Calculated properties

At the PBEsol level, Mg2 Rb2 Sn1 Te4 in C2/m, monoclinic shows a volume of 35.1 Å^3/atom.
According to PBEsol+SOC, Cd1 In2 Ni9 in P-3m1, trigonal (on the lattice of Pt9CdIn2) has a net spin moment of 0.25 μ_B/atom.
At the HSE06 level, ZnV2O6 in C2 (+0.75% biaxial strain in the (100) plane) shows a calculated minimum vertical band gap of 4.192 eV. Experimentally, unstrained ZnV2O6 (C2/m) has a smallest direct gap of 2.6 eV (powder, diffuse reflectance).
According to r2SCAN, Li1 Nb1 Os1 Si1 in F-43m, cubic has a volume of 13.8 Å^3/atom.
At the r2SCAN+rVV10 level, Au1 Ni1 in R-3m, rhombohedral shows a density of states within about 0.4 eV of the Fermi energy of 0.763 states/eV per atom, a near-E_F spin polarization of -61.45 % and a largest local magnetic moment (spin contribution) of 0.838 μB.
At the HISS+SOC level, Ca1 O4 Ra3 in Cmmm, orthorhombic shows a Debye temperature Θ_D from the average sound velocity of 257.0 K.
At the WC level, Pb2HgSSe2 in Imm2 shows a density of states within about 0.2 eV of the Fermi energy of 0.131 states/eV per atom.
According to PET-OMat-S (machine-learned potential), Ga1 Hf1 Mn1 in I4mm, tetragonal has a lowest ω_opt(Γ) (< 0 if imaginary) of 155.3 cm^-1.
According to MGGAC, aluminum vanadate in Cmcm, orthorhombic has a hole eff. mass (directional harmonic avg.) of 1.964 m_0.
At the r2SCAN level, chalcopyrite ZnSnN2 in I-42d (-0.5% biaxial strain in the (001) plane) shows a lowest ω_opt(Γ) (< 0 if imaginary) of 140.4 cm^-1.
According to BLYP, C2 Mo1 Ti1 in R3m, rhombohedral has a ΔE_f of -0.58 eV atom⁻¹.
At the r2SCAN level, Br1 Cl4 I1 Rb2 Th1 in Cm, monoclinic shows a volume of 36.4 Å^3/atom.